Calculated properties

Compound	Symmetry	Case	Functional	Remark	Result	lab value
Br4 Cd3 Cl2	#2	freestanding sheet, 2-layer	r²SCAN+D3(BJ)	-	valence band maximum below the vacuum level 7.7 eV	-
Ge2Sb2Te5 (GST-225)	#8	(010) slab, 6.1 Å slab	HSE06	-	calculated smallest direct gap 0.995 eV	bulk Ge2Sb2Te5 (alloy, P-3m1): optical gap 0.5 eV (optical absorption edge)
Hf1 Se1 Te1	#156	-	PBE+D3(BJ)	-	density of states N(E) averaged over approximately E_F ± 0.2 eV 0.218 states/eV per atom; average electron speed at the Fermi level 4.199 10⁵ m/s	-
CuAlTe2	R-3m	Cd substituting for Cu, 1 in 7	SCAN	doubtful: it includes the strain energy of another functional's geometry	substitution energy -0.5 eV	-